Computed values

1. MoAl [Fd-3m]: vdW-DF2 DOS within ~0.2 eV of E_F 0.325 states/eV per atom
2. Co2PdPtNi8 [C2/m]: PBEsol+SOC DOS within ~0.4 eV of E_F 1.431 states/eV per atom, largest local magnetic moment (spin contribution) 1.804 μB, maximum absolute site-resolved orbital moment m_orb 0.096 μB
3. CaPbTi2O6 [Pmm2]: N12 (remark: doubtful) electron band mass 0.99 m_0
4. InAlO3 [R3m], (11-20) plane strained biaxially by -3.6%: SevenNet-0+D3(BJ) (machine-learned potential) elastic strain energy 24.29 meV/atom, average in-plane stress (tensile positive) -9.592 GPa
5. InAl5As3P3 [P3m1]: DFT-PBEsol polycrystalline shear wave velocity 3.352 km s⁻¹, Debye temperature (elastic) 394.4 K
6. TiZrSn2As2 [P4mm], keeping the TiZrSn2Sb2 lattice: DFT (r2SCAN) DOS within ~0.2 eV of E_F 0.520 states/eV per atom
7. Au2Ni4In2BC [I4/mmm]: DFT (r2SCAN) calculated energy band gap 0.00 eV
8. Zr2CO [R-3m], uniaxial strain ε = +1% along [0001]: DFT-PBEsol ρ(300 K) 15.1 uOhm cm
9. NaCuGa2O4 [P-6m2]: MACE-MPA-0 (machine-learned potential) formation energy per atom -1.57 eV per atom
10. hafnon (HfSiO4), uniaxial strain ε = +1.5% along [001]: SevenNet-l3i5 (machine-learned potential) (remark: without LO-TO splitting) highest Γ-point phonon frequency 953 cm⁻¹ [experiment: unstrained HfSiO4 (I41/amd): highest zone-centre phonon 1018 cm⁻¹ (Raman spectroscopy)]
11. PtPdAgSi [P4mm]: DFT-PBEsol DOS within ~0.2 eV of E_F 0.284 states/eV per atom, average Fermi velocity 7.136 10⁵ m/s, Voigt–Reuss–Hill shear modulus 46.93 GPa, Hill Young's modulus E_H 129.1 GPa, C11 240.9 GPa, C12 158.3 GPa
12. Cd6HfO8 [Fm-3m]: DFT (LDA) calculated E_g^dir 0.175 eV
13. CsRbTlInTe2 [Pm]: GAM calculated energy band gap 1.26 eV
14. Li2ThBr6 [P-31m]: HSE06+D3(BJ) electron band mass 1.37 m_0
15. Mg2Zn3Se5 [R3m]: DFT (LDA) atomic volume 23.1 Å3/atom
16. RuPtRhAl3 [Amm2]: PET-MAD-S 1.6 (machine-learned potential) softest optical mode frequency at q = 0 (negative if unstable) 78.37 cm⁻¹
17. N4S5 [P21]: TASK (remark: doubtful) harmonic mean of the directional hole effective masses 2.437 m_0
18. NiCN2 [P-6m2]: DFT (r2SCAN) atomic volume 9.9 Å3/atom [experiment: NiCN2 (P63/mmc): volume 9.98 Å³/atom (293 K, diffraction)]
19. B1 AlN: GLLB-SC calculated energy band gap 7.78 eV [experiment: AlN (wurtzite, P63mc): band gap 6.2 eV (300 K, direct)]
20. MgGe3S2Se2 [R-3m]: MACE-MPA-0 (machine-learned potential) softest optical mode frequency at q = 0 (negative if unstable) 23.14 cm⁻¹
21. YSn2N3 [P-3m1]: AM05+SOC atomic volume 14.1 Å3/atom
22. YPt3P [P4mm], -1% biaxial strain in the (001) plane: PET-MAD-S 1.6 (machine-learned potential) atomic volume 17.3 Å3/atom
23. Co2RhNi3Mg6 [Immm], (001) plane strained biaxially by +1%: DFT-PBEsol (remark: without LO-TO splitting) highest Γ-point phonon frequency 336 cm⁻¹
24. K2ScSbTe2S2 [P2/m]: r2SCAN+rVV10 electron band mass 0.40 m_0
25. GaAl4N2As3 [I-4m2]: PET-OMat-S (machine-learned potential) softest optical mode frequency at q = 0 (negative if unstable) 75.89 cm⁻¹
26. BaMg2Zn2 [C2/m]: hybrid DFT (HSE06) softest optical mode frequency at q = 0 (negative if unstable) 68.46 cm⁻¹
27. NbW3VC5 [P3m1]: DFT-PBEsol C33 861.6 GPa, C44 170.0 GPa, Poisson's ratio (Hill) 0.262, longitudinal sound speed in the polycrystalline material 7.150 km s⁻¹, polycrystalline shear wave velocity 4.064 km s⁻¹, Debye temperature (elastic) 619.1 K
28. Al6WO12 [R-3]: DFT (LDA) mean high-frequency relative permittivity 4.306, direction-averaged n(0) 2.075, signed birefringence (n_ε − n_ω) -0.041
29. Ca2HgI4 [R-3m]: r2SCAN+rVV10 harmonic mean of the directional hole effective masses 4.723 m_0
30. Cd5STe4 [R3m], +1.6% strain along [1-100], no Poisson relaxation: DFT-PBEsol (remark: without LO-TO splitting) highest Γ-point phonon frequency 262 cm⁻¹
31. YSc3S4 [Pm-3m]: DFT-PBEsol atomic volume 18.0 Å3/atom
32. Lu4C2SSe [P-6m2]: DFT-PBEsol atomic volume 17.5 Å3/atom